Simulation summary

Compound; Space group; measured; Theory; Result
B2 NiAl; Pm-3m; C44 113 GPa (β2 (CsCl type), single crystal, 298 K), Poisson's ratio 0.313 (polycrystal, 295 K); PBE; "C44 117.9 GPa; ν (Hill average) 0.308; aggregate compressional wave velocity VP 6.583 km s⁻¹; transverse wave speed cT in a polycrystalline solid 3.467 km s⁻¹; elastic-constant Debye temperature TD 502.5 K"
ordered GaTe0.25Se0.25S0.5; P3m1; -; SevenNet-l3i5+D3(BJ) (machine-learned potential); C44 5.02 GPa
Cd2Zn5O7; R3m; -; MACE-MPA-0 (machine-learned potential); "C44 24.06 GPa; ν (Hill average) 0.372; aggregate compressional wave velocity VP 5.145 km s⁻¹; transverse wave speed cT in a polycrystalline solid 2.325 km s⁻¹; elastic-constant Debye temperature TD 326.8 K"
Sn3Ge3P8; R-3m; -; MACE-MPA-0 (machine-learned potential); "C44 14.61 GPa; ν (Hill average) 0.386; aggregate compressional wave velocity VP 4.536 km s⁻¹; transverse wave speed cT in a polycrystalline solid 1.952 km s⁻¹; elastic-constant Debye temperature TD 234.3 K"
ZrSSe; P3m1; -; SevenNet-0+D3(BJ) (machine-learned potential); C44 12.44 GPa
wurtzite ZnS; P63mc; C44 28.6 GPa; Stillinger-Weber (force field); C44 20.40 GPa
L12 Ni3Pt; Pm-3m; -; vdW-DF2; "C44 92.19 GPa; largest local spin magnetic moment μ_spin 0.707 μB; ν (Hill average) 0.321; aggregate compressional wave velocity VP 4.599 km s⁻¹; transverse wave speed cT in a polycrystalline solid 2.362 km s⁻¹; elastic-constant Debye temperature TD 332.3 K"
In2RuFeO6; R3; -; MACE-MPA-0 (machine-learned potential); C44 49.21 GPa
B2 CuZn; -; C44 82.4 GPa (single crystal), Poisson's ratio 0.356 (298 K, adiabatic, Hill average of single-crystal elastic constants, ultrasonic); PBE; "C44 85.91 GPa; ν (Hill average) 0.373"
Ga2AlN3; P-3m1; -; PET-OMat-S (machine-learned potential); C44 122.1 GPa
zinc metasilicate (ZnSiO3); R32; -; rigid-ion Morse (force field); C44 44.24 GPa
Al3PAs2; P3m1; -; GFN1-xTB (tight binding); "C44 26.51 GPa; ν (Hill average) 0.303; Vickers hardness (empirical model) 4.692 GPa; aggregate compressional wave velocity VP 5.710 km s⁻¹; transverse wave speed cT in a polycrystalline solid 3.038 km s⁻¹; elastic-constant Debye temperature TD 363.3 K"
GaAlNP; P3m1; -; MACE-MPA-0 (machine-learned potential); C44 45.37 GPa
TiW4; R-3m; -; PET-OMat-S (machine-learned potential); C44 92.81 GPa
Zr6CN3; R3; -; PET-OMAD-S (machine-learned potential); C44 101.3 GPa
InAl2AsSb2; I-4m2; -; PET-MAD-S 1.6 (machine-learned potential); C44 35.71 GPa
iridium (Ir); -; C44 270 GPa (0 K), Poisson's ratio 0.26 (fcc, 298 K, annealed), longitudinal speed of sound 5.38 km/s (298 K), transverse speed of sound 3050 m/s (fcc), Debye temperature 420 K (cubic); r2SCAN; "C44 276.5 GPa; ν (Hill average) 0.239; aggregate compressional wave velocity VP 5.591 km s⁻¹; transverse wave speed cT in a polycrystalline solid 3.275 km s⁻¹; elastic-constant Debye temperature TD 445.4 K"
Cd5HgTe6; P3m1; -; Stillinger-Weber (force field); C44 17.17 GPa
Cs2AgTlCl6; P4/mmm; -; SevenNet-0 (machine-learned potential); C44 7.37 GPa
ordered Cd0.5Hg0.5S0.5Se0.5; P3m1; -; Stillinger-Weber (force field); "C44 25.37 GPa; ν (Hill average) 0.292; aggregate compressional wave velocity VP 3.790 km s⁻¹; transverse wave speed cT in a polycrystalline solid 2.053 km s⁻¹; elastic-constant Debye temperature TD 229.0 K"
InGaSb2; P3m1; -; PBEsol; C44 19.78 GPa
trigonal tellurium; -; C44 31.2 GPa (trigonal, single crystal), Poisson's ratio 0.33 (hexagonal), longitudinal speed of sound 2610 m/s (hexagonal, 293 K), transverse speed of sound 1.41 km/s (polycrystal, 98% dense, ultrasonic pulse-echo), Debye temperature 153 K (trigonal); LDA; "C44 48.35 GPa; ν (Hill average) 0.243; aggregate compressional wave velocity VP 3.316 km s⁻¹; transverse wave speed cT in a polycrystalline solid 1.933 km s⁻¹; elastic-constant Debye temperature TD 200.8 K"
Cs3IBr2; P-6m2; -; PET-MAD-S 1.6 (machine-learned potential); "C44 7.40 GPa; ν (Hill average) 0.316; aggregate compressional wave velocity VP 2.101 km s⁻¹; transverse wave speed cT in a polycrystalline solid 1.089 km s⁻¹; elastic-constant Debye temperature TD 97.54 K"
BCT-zinc oxide; -; "ZnO (P63mc): longitudinal speed of sound 6.33 km/s, transverse speed of sound 2.86 km/s (298 K); ZnO (wurtzite, P63mc): Poisson's ratio 0.35 (Voigt average from measured single-crystal stiffnesses), Debye temperature 416 K (calorimetric, low-temperature limit)"; PET-MAD-S 1.6 (machine-learned potential); "C44 32.94 GPa; ν (Hill average) 0.384; aggregate compressional wave velocity VP 5.782 km s⁻¹; transverse wave speed cT in a polycrystalline solid 2.505 km s⁻¹; elastic-constant Debye temperature TD 364.9 K"